[PET-OMat-S (machine-learned potential)] Mg4PdZn2 (R-3m): formation energy = -0.25 eV atom⁻¹
[rVV10] Al2S2Se (C2/m): volume per atom = 22.1 Å³ per atom
[r2SCAN+rVV10] La2NiSn4(110) surface (Amm2), 6.4 Å thick (remark: doubtful: it includes the strain energy of another functional's geometry): surface formation energy = 1.01 J m⁻²
[HISS+SOC] Pb2HgS3 (C2/m): CBM effective mass = 0.23 m_0
[MACE-MPA-0 (machine-learned potential)] Na3N (Pm-3m): volume per atom = 26.9 Å³ per atom [measured: volume = 26.37 Å³/atom (293 K, diffraction)]
[HISS] Hf2TiIrO8(100) surface (Cmm2), 10.0 Å thick (remark: doubtful: it includes the strain energy of another functional's geometry): surface formation energy = 1.53 J m⁻²
[LAK] HfSnS2Se2 (C2/m), Cl substituting for S (next to 3 Sn), 1 of 8 replaced (remark: doubtful: it includes the strain energy of another functional's geometry): energy of substitution = -0.32 eV
[r2SCAN] V4Pt5Au(101) surface (P4/mmm), 10.7 Å thick (remark: doubtful): work function = 4.49 eV